Simulation summary

Crystal & Symmetry & Method & Result & measured \\
\hline
Ag$_{2}$Au$_{3}$Pt$_{2}$ & C2/m & DFT (r2SCAN) & principal component of the electric field gradient at the silver site 2.15 ×10²¹ V/m²; EFG asymmetry (Ag) 0.36 & - \\
PdPt$_{3}$Zn$_{7}$ & Cmcm & DFT (r2SCAN) & principal component of the electric field gradient at the palladium site -4.35 ×10²¹ V/m²; EFG asymmetry (Pd) 0.73; magnitude of C$_{Q}$(Pd) 69.4 MHz; highest pure quadrupole resonance frequency of palladium 19.2 MHz & - \\
BaP$_{14}$Zn & Pnma & DFT (r2SCAN) & principal component of the electric field gradient at the barium site 6.48 ×10²¹ V/m²; EFG asymmetry (Ba) 0.80; magnitude of C$_{Q}$(Ba) 37.0 MHz; highest pure quadrupole resonance frequency of barium 20.4 MHz; principal component of the electric field gradient at the zinc site -2.87 ×10²¹ V/m²; EFG asymmetry (Zn) 0.16 & - \\
GaLaMg$_{2}$Pt & I4mm & DFT (r2SCAN) & principal component of the electric field gradient at the lanthanum site 10.8 ×10²¹ V/m²; EFG asymmetry (La) 0.00; magnitude of C$_{Q}$(La) 54.0 MHz; highest pure quadrupole resonance frequency of lanthanum 11.6 MHz; principal component of the electric field gradient at the magnesium site 0.88 ×10²¹ V/m²; EFG asymmetry (Mg) 0.63 & - \\
GaMg$_{4}$Rh$_{2}$Si & P$\bar{6}$m2 & DFT (r2SCAN) & principal component of the electric field gradient at the gallium site 12.1 ×10²¹ V/m²; EFG asymmetry (Ga) 0.00; magnitude of C$_{Q}$(Ga) 50.0 MHz; highest pure quadrupole resonance frequency of gallium 25.0 MHz; principal component of the electric field gradient at the silicon site 6.36 ×10²¹ V/m²; EFG asymmetry (Si) 0.00 & - \\
In$_{4}$IrRhSc$_{2}$ & Amm2 & DFT (r2SCAN) & principal component of the electric field gradient at the rhodium site -6.36 ×10²¹ V/m²; EFG asymmetry (Rh) 0.58 & - \\
Ti2V(PO4)3 & R-3c & r2SCAN+U & principal component of the electric field gradient at the titanium site -4.49 ×10²¹ V/m²; EFG asymmetry (Ti) 0.00; magnitude of C$_{Q}$(Ti) 26.8 MHz; highest pure quadrupole resonance frequency of titanium 5.75 MHz; principal component of the electric field gradient at the vanadium site -0.91 ×10²¹ V/m²; EFG asymmetry (V) 0.00 & - \\
S$_{3}$Se$_{2}$Y$_{6}$Zn & C2/m & DFT (r2SCAN) & principal component of the electric field gradient at the zinc site 0.47 ×10²¹ V/m²; EFG asymmetry (Zn) 0.95; magnitude of C$_{Q}$(Zn) 1.39 MHz; highest pure quadrupole resonance frequency of zinc 0.370 MHz; principal component of the electric field gradient at the selenium site 2.01 ×10²¹ V/m²; EFG asymmetry (Se) 0.08 & - \\
AlFO & P4$_{1}$2$_{1}$2 & DFT (r2SCAN) & principal component of the electric field gradient at the aluminum site 3.05 ×10²¹ V/m²; EFG asymmetry (Al) 0.97; magnitude of C$_{Q}$(Al) 10.8 MHz; highest pure quadrupole resonance frequency of aluminum 2.88 MHz; principal component of the electric field gradient at the oxygen site -5.55 ×10²¹ V/m²; EFG asymmetry (O) 0.18 & - \\
Ce$_{4}$N$_{2}$Te$_{3}$ & Pnma & r2SCAN+rVV10 & principal component of the electric field gradient at the nitrogen site -1.05 ×10²¹ V/m²; EFG asymmetry (N) 0.40; magnitude of C$_{Q}$(N) 0.517 MHz; highest pure quadrupole resonance frequency of nitrogen 0.439 MHz & - \\
PSeSn$_{2}$ & R$\bar{3}$m & DFT (r2SCAN) & principal component of the electric field gradient at the tin site 1.71 ×10²¹ V/m²; EFG asymmetry (Sn) 0.00; principal component of the electric field gradient at the phosphorus site -0.16 ×10²¹ V/m²; EFG asymmetry (P) 0.00; principal component of the electric field gradient at the selenium site 4.24 ×10²¹ V/m²; EFG asymmetry (Se) 0.00 & - \\
BaNiSe$_{3}$Y & Cmcm & r2SCAN+rVV10 & principal component of the electric field gradient at the nickel site 12.7 ×10²¹ V/m²; EFG asymmetry (Ni) 0.20; magnitude of C$_{Q}$(Ni) 49.9 MHz; highest pure quadrupole resonance frequency of nickel 25.1 MHz & - \\
O$_{2}$Ti & Pnma & DFT (r2SCAN) & principal component of the electric field gradient at the titanium site 2.09 ×10²¹ V/m²; EFG asymmetry (Ti) 0.09; magnitude of C$_{Q}$(Ti) 12.5 MHz; highest pure quadrupole resonance frequency of titanium 2.67 MHz & O2Ti (I41/amd): quadrupole coupling = 4.79 MHz (for Ti, for ⁴⁹Ti, at room temperature, by nuclear magnetic resonance, on a powder); O2Ti (P42/mnm): field gradient asymmetry = 0.19 (for Ti, at room temperature, by nuclear magnetic resonance, on a powder) \\
Ag$_{5}$BiSe$_{6}$ & C2/m & DFT (r2SCAN) & principal component of the electric field gradient at the bismuth site -10.4 ×10²¹ V/m²; EFG asymmetry (Bi) 0.19; magnitude of C$_{Q}$(Bi) 106 MHz; highest pure quadrupole resonance frequency of bismuth 17.7 MHz & - \\
B$_{2}$STa$_{3}$ & P6$_{3}$/mmc & DFT (r2SCAN) & principal component of the electric field gradient at the boron site 0.40 ×10²¹ V/m²; EFG asymmetry (B) 0.00; magnitude of C$_{Q}$(B) 0.395 MHz; highest pure quadrupole resonance frequency of boron 0.198 MHz; principal component of the electric field gradient at the sulfur site 2.60 ×10²¹ V/m²; EFG asymmetry (S) 0.00 & - \\
AgBi$_{2}$O$_{6}$V & R3 & DFT (r2SCAN) & principal component of the electric field gradient at the silver site 16.2 ×10²¹ V/m²; EFG asymmetry (Ag) 0.00; principal component of the electric field gradient at the vanadium site 3.62 ×10²¹ V/m²; EFG asymmetry (V) 0.00; magnitude of C$_{Q}$(V) 4.55 MHz; highest pure quadrupole resonance frequency of vanadium 0.975 MHz & - \\